Simulation summary

Within r2SCAN, Ti2SrCa2O7 (space group No. 139) (on the lattice of Ca2SrHf2O7) (remark: without LO-TO splitting) is found to have a highest Γ-point phonon frequency of 644 cm⁻¹.

AuN2Te (space group No. 2) was studied in rVV10, where its formation energy per atom equals 0.0 eV per atom.

Within G0W0+BSE, CClN (space group No. 59) (at 3 GPa) (remark: doubtful: the result may have an error that comes from the set-up or the analysis) is found to have an E_B of the lowest-lying direct exciton of 2.925 eV and an energy of the first bright exciton of 6.982 eV.

Within HSE06, Ni2CoFe (space group No. 123) (+2% biaxial strain in the (001) plane, other dimensions held) is found to have a total magnetic moment per atom of 1.6 μB per atom.

Within HSE06, Zr2HfLi3Se6 (space group No. 162) is found to have an atomic volume of 20 Å^3/atom.

Within rVV10, Te4Sb3AsCl4 (space group No. 8) (-1% biaxial strain in the (001) plane) is found to have a longest center-to-vertex distance in the Te coordination polyhedron of 3.073 Å and a perpendicular strain ε_⊥ along the (001) normal of 1.008 %.

Within r2SCAN, Cu2AgAsTe4 (space group No. 121) (+1.6% biaxial strain in the (001) plane) is found to have an atomic volume of 28 Å^3/atom.

Within PBEsol, Ta2Se3 (space group No. 11) (+2.4% biaxial strain in the (100) plane) is found to have a calculated band gap E_g of 0.0 eV.

Within r2SCAN, Ni2PtCo3 (space group No. 156) is found to have a calculated band gap E_g of 0.0 eV.

Ga3Zn2Sr (space group No. 191) was studied in r2SCAN+rVV10 (remark: doubtful: it includes the strain energy of another functional's geometry), where its formation energy per atom equals -0.3 eV per atom.

Within PET-OMAD-S (machine-learned potential), TiWCN (space group Pmn21) (remark: without LO-TO splitting) is found to have a highest Γ-point phonon frequency of 731 cm⁻¹.

Within HISS+SOC, Al3Ga2InSb6 (space group No. 156) is found to have a CBM effective mass of 0.09 mₑ.

YBaTe2 (space group No. 123) was studied in LAK, where its electronic DOS in a window of about ±0.2 eV centered on the Fermi energy equals 0.479 states/eV per atom and its mean Fermi velocity ⟨v_F⟩ equals 5.775 10⁵ m/s.

Within PBEsol, Sc2MgO4 (space group No. 160) is found to have a Debye temperature derived from elastic moduli of 636.6 K.

Within r2SCAN, PbCs2Cl2At2 (space group No. 139) (-2% uniaxial strain along [110]) is found to have an atomic volume of 45 Å^3/atom.

Within r2SCAN, WVZrSnS8 (space group P-1) is found to have an electronic DOS in a window of about ±0.4 eV centered on the Fermi energy of 0.463 states/eV per atom.

Within PBEsol, AlRu2P (space group No. 123) is found to have a Debye temperature derived from elastic moduli of 526.3 K.

Within PBEsol, pyrite PdSe2 is found to have an atomic volume of 19 Å^3/atom. Experimentally, PdSe2 (Pbca) has a volume of 21.20 Å³/atom (diffraction).

Within WC, Zn2InZr (space group No. 119) is found to have a formation energy per atom of -0.1 eV per atom.

CaMgTe2 (space group No. 123) was studied in PET-OMAD-S (machine-learned potential), where its bulk modulus equals 47 GPa.

HgK2Rb2P2 (space group No. 166) was studied in PBEsol, where its atomic volume equals 37 Å^3/atom.

Within PET-OMAD-S (machine-learned potential), In5Br3I2 (space group No. 12) is found to have an atomic volume of 36 Å^3/atom.

In2CuTi2Zr (space group No. 139) was studied in PBEsol, where its atomic volume equals 18 Å^3/atom.

InCu4Au (space group No. 216) was studied in PBEsol, where its atomic volume equals 14 Å^3/atom.